Compound, Symmetry, System, expt., Theory, Result
silver gallium sulfide, "P4̄m2, #115", -, "AgGaS2 (I-42d): Poisson's ratio 0.37, Debye temperature 255 K (single crystal)", SevenNet-0+D3(BJ) (machine-learned potential), "C44 19.49 GPa; Poisson's ratio (Voigt–Reuss–Hill average) 0.377; longitudinal acoustic velocity (polycrystalline average) 4.321 km s⁻¹; speed of sound (shear waves, polycrystal) 1.922 km s⁻¹; θ_D from the mean sound velocity 233.3 K"
Fe₂Pt₃Co, "P4/mmm, #123", -, -, PET-OMat-S (machine-learned potential), "C44 107.7 GPa; maximum phonon frequency at Γ (simulation cell) 243.1 cm⁻¹; Poisson's ratio (Voigt–Reuss–Hill average) 0.286; longitudinal acoustic velocity (polycrystalline average) 4.419 km s⁻¹; speed of sound (shear waves, polycrystal) 2.421 km s⁻¹; θ_D from the mean sound velocity 335.0 K"
InBiTe₂, "R3̄m, #166", -, -, r²SCAN, "C44 35.54 GPa; Poisson's ratio (Voigt–Reuss–Hill average) 0.221; longitudinal acoustic velocity (polycrystalline average) 2.961 km s⁻¹; speed of sound (shear waves, polycrystal) 1.773 km s⁻¹; θ_D from the mean sound velocity 180.7 K"
Cu3Ir, P63/mmc, -, -, PET-OMAD-S (machine-learned potential), "C44 32.17 GPa; maximum phonon frequency at Γ (simulation cell) 268.9 cm⁻¹; Poisson's ratio (Voigt–Reuss–Hill average) 0.408; longitudinal acoustic velocity (polycrystalline average) 4.515 km s⁻¹; speed of sound (shear waves, polycrystal) 1.778 km s⁻¹; θ_D from the mean sound velocity 261.3 K"
TiFe₂Ga, "P4/mmm, #123", -, -, PET-OMat-S (machine-learned potential), "C44 82.96 GPa; maximum phonon frequency at Γ (simulation cell) 285.6 cm⁻¹; Poisson's ratio (Voigt–Reuss–Hill average) 0.263; longitudinal acoustic velocity (polycrystalline average) 5.850 km s⁻¹; speed of sound (shear waves, polycrystal) 3.316 km s⁻¹; θ_D from the mean sound velocity 472.4 K"
SrLaNO, "R3m, #160", -, -, MACE-MPA-0+D3(BJ) (machine-learned potential), "C44 52.39 GPa; maximum phonon frequency at Γ (simulation cell) 437.3 cm⁻¹; Poisson's ratio (Voigt–Reuss–Hill average) 0.249; longitudinal acoustic velocity (polycrystalline average) 5.434 km s⁻¹; speed of sound (shear waves, polycrystal) 3.142 km s⁻¹; θ_D from the mean sound velocity 397.6 K"
Hf₂Ru₂SiGe, "P6̄m2, #187", superlattice period 1 + 1, -, MACE-MPA-0 (machine-learned potential), "C44 48.85 GPa; Poisson's ratio (Voigt–Reuss–Hill average) 0.373; longitudinal acoustic velocity (polycrystalline average) 4.509 km s⁻¹; speed of sound (shear waves, polycrystal) 2.029 km s⁻¹; θ_D from the mean sound velocity 268.3 K"
WRh2Cu, I4/mmm, -, -, PET-OMat-S (machine-learned potential), "C44 136.3 GPa; Poisson's ratio (Voigt–Reuss–Hill average) 0.312; longitudinal acoustic velocity (polycrystalline average) 5.390 km s⁻¹; speed of sound (shear waves, polycrystal) 2.819 km s⁻¹; θ_D from the mean sound velocity 390.2 K"
LaFeGe, "P4/nmm, #129", -, -, MACE-MPA-0 (machine-learned potential), "C44 18.07 GPa; maximum phonon frequency at Γ (simulation cell) 223.8 cm⁻¹; Poisson's ratio (Voigt–Reuss–Hill average) 0.259; longitudinal acoustic velocity (polycrystalline average) 3.471 km s⁻¹; speed of sound (shear waves, polycrystal) 1.981 km s⁻¹; θ_D from the mean sound velocity 238.6 K"
BaPdAgBiSb, "P4/nmm, #129", superlattice period 1 + 1, -, PET-MAD-S 1.6 (machine-learned potential), "C44 27.79 GPa; maximum phonon frequency at Γ (simulation cell) 169.6 cm⁻¹; Poisson's ratio (Voigt–Reuss–Hill average) 0.322; longitudinal acoustic velocity (polycrystalline average) 3.296 km s⁻¹; speed of sound (shear waves, polycrystal) 1.688 km s⁻¹; θ_D from the mean sound velocity 188.3 K"
SrCuP, "P6̄m2, #187", -, -, HSE12, "C44 35.05 GPa; Poisson's ratio (Voigt–Reuss–Hill average) 0.212; longitudinal acoustic velocity (polycrystalline average) 5.261 km s⁻¹; speed of sound (shear waves, polycrystal) 3.181 km s⁻¹; θ_D from the mean sound velocity 379.7 K"
Ba2MgCu3P4, P-4m2, -, -, PET-OMAD-S (machine-learned potential), "C44 58.88 GPa; maximum phonon frequency at Γ (simulation cell) 328.8 cm⁻¹; Poisson's ratio (Voigt–Reuss–Hill average) 0.266; longitudinal acoustic velocity (polycrystalline average) 4.821 km s⁻¹; speed of sound (shear waves, polycrystal) 2.721 km s⁻¹; θ_D from the mean sound velocity 340.9 K"
TaNbB4, P6/mmm, 1 + 1 superlattice, -, PET-OMAD-S (machine-learned potential), "C44 223.6 GPa; Poisson's ratio (Voigt–Reuss–Hill average) 0.215; longitudinal acoustic velocity (polycrystalline average) 7.275 km s⁻¹; speed of sound (shear waves, polycrystal) 4.383 km s⁻¹; θ_D from the mean sound velocity 691.8 K"
AgLaPd₂Al₂, "P3̄m1, #164", -, -, SevenNet-l3i5 (machine-learned potential), "C44 17.34 GPa; maximum phonon frequency at Γ (simulation cell) 262.8 cm⁻¹; Poisson's ratio (Voigt–Reuss–Hill average) 0.392; longitudinal acoustic velocity (polycrystalline average) 4.199 km s⁻¹; speed of sound (shear waves, polycrystal) 1.771 km s⁻¹; θ_D from the mean sound velocity 220.7 K"
HP3-silicon disulfide, -, -, -, GGA-PBEsol, "C44 32.55 GPa; Poisson's ratio (Voigt–Reuss–Hill average) 0.212; longitudinal acoustic velocity (polycrystalline average) 4.744 km s⁻¹; speed of sound (shear waves, polycrystal) 2.867 km s⁻¹; θ_D from the mean sound velocity 338.5 K"
CaLaTe₂, "P4/mmm, #123", -, -, PET-OMAD-S (machine-learned potential), "C44 9.41 GPa; maximum phonon frequency at Γ (simulation cell) 162.8 cm⁻¹; Poisson's ratio (Voigt–Reuss–Hill average) 0.305; longitudinal acoustic velocity (polycrystalline average) 3.726 km s⁻¹; speed of sound (shear waves, polycrystal) 1.972 km s⁻¹; θ_D from the mean sound velocity 206.8 K"
MnCuCo4Sn2, P4/mmm, 1 + 1 superlattice, -, SevenNet-l3i5 (machine-learned potential), "C44 74.84 GPa; Poisson's ratio (Voigt–Reuss–Hill average) 0.338; longitudinal acoustic velocity (polycrystalline average) 4.678 km s⁻¹; speed of sound (shear waves, polycrystal) 2.314 km s⁻¹; θ_D from the mean sound velocity 326.2 K"
wurtzite InP, P63mc, -, "InP (F-43m): longitudinal speed of sound 4.99 km/s, transverse speed of sound 3.08 km/s; InP (cubic, F-43m): Knoop hardness 430 kgf/mm²; InP (zincblende, F-43m): Poisson's ratio 0.37 (single crystal, 300 K, stress and strain within (111) plane, derived from measured elastic constants, ultrasound velocity), Debye temperature 321 K (300 K)", GGA-PBEsol, "C44 26.50 GPa; Poisson's ratio (Voigt–Reuss–Hill average) 0.293; H_V (empirical estimate) 4.827 GPa; longitudinal acoustic velocity (polycrystalline average) 4.787 km s⁻¹; speed of sound (shear waves, polycrystal) 2.589 km s⁻¹; θ_D from the mean sound velocity 292.7 K"
LaCoGeP, "P4/nmm, #129", -, -, PET-OMat-S (machine-learned potential), "C44 37.87 GPa; maximum phonon frequency at Γ (simulation cell) 341.8 cm⁻¹; Poisson's ratio (Voigt–Reuss–Hill average) 0.251; longitudinal acoustic velocity (polycrystalline average) 4.887 km s⁻¹; speed of sound (shear waves, polycrystal) 2.816 km s⁻¹; θ_D from the mean sound velocity 344.4 K"
Hg₃ZnSe₂Te₂, "P3m1, #156", -, -, Stillinger-Weber (force field), "C44 16.92 GPa; maximum phonon frequency at Γ (simulation cell) 286.9 cm⁻¹; Poisson's ratio (Voigt–Reuss–Hill average) 0.338; longitudinal acoustic velocity (polycrystalline average) 3.111 km s⁻¹; speed of sound (shear waves, polycrystal) 1.541 km s⁻¹; θ_D from the mean sound velocity 166.6 K"
BaSrAu₂Si₂, "P6̄m2, #187", superlattice period 1 + 1, -, SevenNet-l3i5 (machine-learned potential), "C44 21.25 GPa; Poisson's ratio (Voigt–Reuss–Hill average) 0.347; longitudinal acoustic velocity (polycrystalline average) 3.469 km s⁻¹; speed of sound (shear waves, polycrystal) 1.680 km s⁻¹; θ_D from the mean sound velocity 188.6 K"
Sr₂BiBr, "R3̄m, #166", -, -, PET-OMat-S (machine-learned potential), "C44 9.70 GPa; maximum phonon frequency at Γ (simulation cell) 123.8 cm⁻¹; Poisson's ratio (Voigt–Reuss–Hill average) 0.275; longitudinal acoustic velocity (polycrystalline average) 2.584 km s⁻¹; speed of sound (shear waves, polycrystal) 1.440 km s⁻¹; θ_D from the mean sound velocity 140.9 K"
silver indium selenide, "R3̄m, #166", -, "AgInSe2 (I-42d): transverse speed of sound 1.51 km/s (by ultrasonic resonance interference, on a polycrystal); AgInSe2 (chalcopyrite, I-42d): Debye temperature 138 K (single crystal); AgInSe2 (tetragonal chalcopyrite, I-42d): longitudinal speed of sound 3.296 km/s (ceramic, ultrasonic resonance interference)", GGA-PBEsol, "C44 12.33 GPa; Poisson's ratio (Voigt–Reuss–Hill average) 0.382; longitudinal acoustic velocity (polycrystalline average) 3.698 km s⁻¹; speed of sound (shear waves, polycrystal) 1.616 km s⁻¹; θ_D from the mean sound velocity 194.9 K"
Ca₂MgBeSb₂H₂, "P3m1, #156", superlattice period 1 + 1, -, PET-MAD-S 1.6 (machine-learned potential), "C44 30.00 GPa; Poisson's ratio (Voigt–Reuss–Hill average) 0.252; longitudinal acoustic velocity (polycrystalline average) 4.591 km s⁻¹; speed of sound (shear waves, polycrystal) 2.644 km s⁻¹; θ_D from the mean sound velocity 323.2 K"
Ti₄GeB₂P, "P6̄m2, #187", -, -, PET-OMat-S (machine-learned potential), "C44 111.3 GPa; maximum phonon frequency at Γ (simulation cell) 590.4 cm⁻¹; Poisson's ratio (Voigt–Reuss–Hill average) 0.251; longitudinal acoustic velocity (polycrystalline average) 7.246 km s⁻¹; speed of sound (shear waves, polycrystal) 4.177 km s⁻¹; θ_D from the mean sound velocity 573.0 K"
Zr₆FeSe₂, "P6̄2m, #189", -, -, MACE-MPA-0 (machine-learned potential), "C44 69.81 GPa; maximum phonon frequency at Γ (simulation cell) 189.8 cm⁻¹; Poisson's ratio (Voigt–Reuss–Hill average) 0.336; longitudinal acoustic velocity (polycrystalline average) 5.503 km s⁻¹; speed of sound (shear waves, polycrystal) 2.732 km s⁻¹; θ_D from the mean sound velocity 340.3 K"
MgYCuAsP, P3m1, 1 + 1 superlattice, -, PET-OMAD-S (machine-learned potential), "C44 42.03 GPa; maximum phonon frequency at Γ (simulation cell) 339.4 cm⁻¹; Poisson's ratio (Voigt–Reuss–Hill average) 0.273; longitudinal acoustic velocity (polycrystalline average) 5.405 km s⁻¹; speed of sound (shear waves, polycrystal) 3.021 km s⁻¹; θ_D from the mean sound velocity 374.3 K"
ZrNi₂Ge₂, "I4/mmm, #139", -, -, SevenNet-l3i5 (machine-learned potential), "C44 37.53 GPa; maximum phonon frequency at Γ (simulation cell) 280.6 cm⁻¹; Poisson's ratio (Voigt–Reuss–Hill average) 0.398; longitudinal acoustic velocity (polycrystalline average) 5.032 km s⁻¹; speed of sound (shear waves, polycrystal) 2.071 km s⁻¹; θ_D from the mean sound velocity 282.2 K"
IrRh₂Ga₃, "P4/mmm, #123", -, -, PET-OMat-S (machine-learned potential), "C44 69.10 GPa; Poisson's ratio (Voigt–Reuss–Hill average) 0.362; longitudinal acoustic velocity (polycrystalline average) 4.701 km s⁻¹; speed of sound (shear waves, polycrystal) 2.185 km s⁻¹; θ_D from the mean sound velocity 303.1 K"
LaNiSiN, P4/nmm, -, -, SevenNet-0 (machine-learned potential), "C44 47.23 GPa; Poisson's ratio (Voigt–Reuss–Hill average) 0.375; longitudinal acoustic velocity (polycrystalline average) 5.348 km s⁻¹; speed of sound (shear waves, polycrystal) 2.389 km s⁻¹; θ_D from the mean sound velocity 323.1 K"
MgSc₂O, "R3̄m, #166", -, -, SevenNet-l3i5 (machine-learned potential), "C44 41.57 GPa; Poisson's ratio (Voigt–Reuss–Hill average) 0.318; longitudinal acoustic velocity (polycrystalline average) 7.551 km s⁻¹; speed of sound (shear waves, polycrystal) 3.902 km s⁻¹; θ_D from the mean sound velocity 503.1 K"
ScRh2NiC, P4/mmm, -, -, SevenNet-0 (machine-learned potential), "C44 23.04 GPa; maximum phonon frequency at Γ (simulation cell) 434.9 cm⁻¹; Poisson's ratio (Voigt–Reuss–Hill average) 0.413; longitudinal acoustic velocity (polycrystalline average) 5.516 km s⁻¹; speed of sound (shear waves, polycrystal) 2.118 km s⁻¹; θ_D from the mean sound velocity 302.5 K"